{"formula": "Zr3MoN4", "sg": "Cmmm", "case": "under 6 GPa pressure", "xc": "PBE+rVV10L", "calculated energy gap [eV]": 0.0}
{"formula": "PtGe", "sg": "R-3m", "xc": "PET-MAD-S 1.6 (machine-learned potential)", "remark": "doubtful: it relaxed to a cell whose proportions differ from the given one's by over 8%", "volume [Å³ per atom]": 23, "experiment": "PtGe (Pnma): volume 16.08 Å³/atom (diffraction)"}
{"formula": "NaCuO", "sg": "I4/mmm", "case": "-1.2% equibiaxial strain in (001)", "xc": "GGA-PBE", "lattice constant a [Å]": 8.783, "c-axis length [Å]": 4.791, "density [g/cm3]": 3.685, "average distance from each atom to its closest neighbor [Å]": 2.015, "shortest Na nearest-neighbour distance [Å]": 2.365, "longest Na bond length in the first coordination shell [Å]": 2.408, "experiment": "unstrained NaCuO (I4/mmm): a = 8.861, c = 4.666 Å (diffraction)"}
{"formula": "Fe6GaSn", "sg": "P4/mmm", "case": "shear strain of +1.5% between the [100] and [001] directions", "xc": "GGA-PBEsol", "density of electronic states g(E) within roughly 0.2 eV on either side of the Fermi level [states/eV per atom]": 0.535, "spin polarization near the Fermi level [%]": -66.78, "maximum spin magnetic moment on a single atom [μB]": 2.320, "energy difference ΔE with respect to the unstrained lattice [meV/atom]": 1.095, "shear stress τ [GPa]": 1.885}
{"formula": "ScInGaN3", "sg": "Imm2", "xc": "GGA-PBE", "lattice constant a [Å]": 3.175, "unit cell dimension b [Å]": 4.599, "c-axis length [Å]": 9.448, "density [g/cm3]": 6.535, "average distance from each atom to its closest neighbor [Å]": 2.182}
{"formula": "Na2LiScCl6", "sg": "Fm-3m", "xc": "GGA-PBE", "volume [Å³ per atom]": 25}
{"formula": "CuGaSe2", "sg": "P4/mmm", "xc": "GGA-PBEsol", "heat of formation [eV/atom]": -0.3, "experiment": "CuGaSe2 (I-42d): formation enthalpy -316.6 kJ/mol, or -0.8203 eV/atom"}
{"formula": "InSe", "sg": "Pnnm", "xc": "GGA-PBEsol", "Debye temperature ΘD from the average sound velocity [K]": 197.7, "experiment": "InSe (hexagonal): Debye temperature 190 K"}
{"formula": "Ca2GaGe", "sg": "Amm2", "xc": "PET-OMAD-S (machine-learned potential)", "Hill-averaged shear modulus GH [GPa]": 31.55, "Young's modulus (Voigt–Reuss–Hill average) [GPa]": 76.33, "VRH Poisson's ratio": 0.210, "polycrystalline longitudinal sound velocity [km s⁻¹]": 4.789, "S-wave velocity of the polycrystalline material [km s⁻¹]": 2.903, "Debye temperature ΘD from the average sound velocity [K]": 328.1}
{"formula": "In2ScAlO6", "sg": "P4/mmm", "case": "same cell size and shape as La2ScAlO6", "xc": "HSE", "calculated energy gap [eV]": 0.0}
{"formula": "LuBiAl2O6", "sg": "P4/mmm", "case": "under 2.5 GPa pressure", "xc": "revPBE", "calculated energy gap [eV]": 2.8}
{"formula": "SrMnFeF7", "sg": "C2", "xc": "PBE+U", "heat of formation [eV/atom]": -3.2}
{"formula": "Cu2NbN2Br", "sg": "P-6m2", "case": "+4.5% biaxial strain in the (10-10) plane, other dimensions held", "xc": "LDA", "average distance from each atom to its closest neighbor [Å]": 2.127, "shortest Br nearest-neighbour distance [Å]": 2.549, "longest Br bond length in the first coordination shell [Å]": 2.549}
{"formula": "CsCl-type nickel titanium", "xc": "r²SCAN", "volume [Å³ per atom]": 13, "experiment": "TiNi (P21/m): volume 13.70 Å³/atom (diffraction)"}
{"formula": "PdAu6CuIn2", "sg": "P3m1", "xc": "GGA-PBE", "density [g/cm3]": 13.04, "average distance from each atom to its closest neighbor [Å]": 2.715, "lattice constant a [Å]": 4.537, "c-axis length [Å]": 11.29, "average nearest-neighbor distance at the 11-coordinate Cu site [Å]": 2.955}
{"formula": "LaYRh6Ga4", "sg": "P6/mmm", "xc": "WC", "remark": "doubtful: it includes the strain energy of another functional's geometry", "heat of formation [eV/atom]": -0.8}
{"formula": "manganese gallium nitride (Mn3GaN)", "sg": "Pm-3m", "xc": "HSE03", "calculated energy gap [eV]": 0.0}
{"formula": "cesium hexafluorohafnate (Cs2HfF6)", "sg": "Fm-3m", "case": "under 5 GPa pressure", "xc": "HSE06@PBE", "calculated min. direct gap [eV]": 10.24}
{"formula": "germanium carbide (GeC)", "sg": "Pm", "case": "+2% [100] uniaxial strain", "xc": "r²SCAN", "lattice constant a [Å]": 5.195, "unit cell dimension b [Å]": 2.791, "c-axis length [Å]": 10.53, "density [g/cm3]": 5.526, "average distance from each atom to its closest neighbor [Å]": 1.801, "shortest C nearest-neighbour distance [Å]": 1.497}
{"formula": "Ni2InSb", "sg": "Fm-3m", "xc": "GGA-PBE", "heat of formation [eV/atom]": 0.1}
{"formula": "CrNiAs2Se6", "sg": "C2", "case": "at 4 GPa", "xc": "rev-vdW-DF2", "total magnetic moment per atom [μB per atom]": 0.2}
{"formula": "RuNiSn8", "sg": "I-4c2", "xc": "SevenNet-0 (machine-learned potential)", "Hill-averaged shear modulus GH [GPa]": 12.74, "Young's modulus (Voigt–Reuss–Hill average) [GPa]": 35.88, "single-crystal elastic constant C11 [GPa]": 88.32, "single-crystal elastic constant C12 [GPa]": 61.70, "single-crystal elastic constant C13 [GPa]": 51.34, "single-crystal elastic constant C33 [GPa]": 85.27}
{"formula": "GeSc2Te4", "case": "sheet", "xc": "PET-OMat-S (machine-learned potential)", "remark": "without LO-TO splitting", "highest-frequency Γ mode without LO–TO splitting [cm^-1]": 246}
{"formula": "GeScSbSe4", "sg": "I-4m2", "case": "-2.4% [001] uniaxial strain", "xc": "GGA-PBEsol", "energy difference ΔE with respect to the unstrained lattice [meV/atom]": 6.140, "longitudinal stress in uniaxial tension (+) or compression (−) [GPa]": -3.537}